crystal	space group	case	method	remark	mean atomic volume [Å^3/atom]	experimental value
rhombohedral ordered Ta0.75Nb0.25Se2	R-3m, No. 166	-	r2SCAN+D3(BJ)	-	22.5	-
tetragonal scheelite lutetium niobate	-	-	MACE-MPA-0 (machine-learned potential)	-	12.2	-
rhombohedral Gd6TeO12	R-3, No. 148	-	SOGGA11	-	14.6	-
monoclinic Al2SSe2	Cc, No. 9	biaxial ε∥ = -2%, (010) plane	PBEsol	-	22.9	-
trigonal MoSnS3Te	P3m1, No. 156	under an applied pressure of 4 GPa	SCAN+rVV10	-	20.5	-
cubic zirconium monocarbide	-	biaxial ε∥ = -1.5%, (110) plane	HSE06	-	12.6	unstrained ZrC (Fm-3m): volume 12.98 Å³/atom (298 K, diffraction)
monoclinic In6CdZn2Y3	C2/m, No. 12	-	r2SCAN+D3(BJ)-ATM	-	22.6	-
orthorhombic HgMnS2	Pmc21, No. 26	-	PBEsol	not the ground state	23.0	-
tetragonal AgMgSr	P4/nmm, No. 129	-	r2SCAN	-	28.6	-
chalcopyrite silver aluminium telluride	-	biaxial ε∥ = -1.6%, (110) plane	AM05	-	29.7	unstrained AgAlTe2 (I-42d): volume 29.31 Å³/atom (diffraction)
Y3Au2In	P4/mmm	-1% biaxial strain in the (100) plane	r2SCAN+SOC	-	23.9	-
tetragonal PtIrTi4	P4/mmm, No. 123	-	HSE06	-	15.4	-
BaCF	C2/m	+2.4% biaxial strain in the (001) plane	r2SCAN+D3(BJ)-ATM	-	21.8	-
hexagonal Ni2Y2Te	P-6m2, No. 187	biaxial ε∥ = -2%, (0001) plane	r2SCAN	-	21.7	-
cubic RhNb3	Pm-3n, No. 223	biaxial ε∥ = -2%, (111) plane	HSE06	-	16.5	unstrained RhNb3 (Pm-3n): volume 16.73 Å³/atom (diffraction)
BeCdSn2P4	I-4	-	r2SCAN+D3(BJ)	-	22.2	-
monoclinic calcium metaniobate (CaNb2O6)	C2/m, No. 12	biaxial ε∥ = +1%, (001) plane	BEEF-vdW	-	14.5	unstrained CaNb2O6 (Pbcn): volume 12.41 Å³/atom (diffraction)
orthorhombic HfSc2N	Immm, No. 71	-	HSE06	-	18.2	-
tetragonal VNbN	P4/nmm, No. 129	-	SevenNet-l3i5 (machine-learned potential)	-	12.1	-
cubic InNb6Ta	Pm-3, No. 200	-	SOGGA11	-	18.6	-
BaCuSn2Ge	I4mm	-	HISS	-	24.7	-
CaTiF6	Fm-3m	+1% uniaxial strain along [110]	SevenNet-l3i5 (machine-learned potential)	-	18.1	unstrained CaTiF6 (R-3m): volume 16.99 Å³/atom (diffraction)
Li2HgSiSe2Te2	Fmm2	-	PBEsol+D3(BJ)	-	25.5	-
thortveitite-type Ca2As2O7	C2/m	-	MACE-MPA-0+D3(BJ) (machine-learned potential)	-	14.6	-
tetragonal Pd8Te	I4/mmm, No. 139	-1% [001] uniaxial strain	PBEsol	-	15.2	-
orthorhombic Ni2Rh3TiHf2B	Amm2, No. 38	-	PBEsol	-	13.4	-
PdTe2	Pnnm	-	PBEsol	-	24.9	PdTe2 (P-3m1): volume 23.90 Å³/atom (113 K, diffraction)
tetragonal HgNaCsTe2	I-4m2, No. 119	-	HSE06	-	36.9	-
rhombohedral HgSr2O3	R-3m, No. 166	-	PET-OMat-S+D3(BJ) (machine-learned potential)	-	19.1	-
rhombohedral ordered Sc0.5Al0.5N	R3m, No. 160	biaxial ε∥ = -3%, (11-20) plane	r2SCAN	-	12.0	-
cubic ordered MgS0.25Se0.75	Pm-3m, No. 221	-	r2SCAN	-	19.7	-
ReNbB2	Amm2	-	AM05	-	10.4	-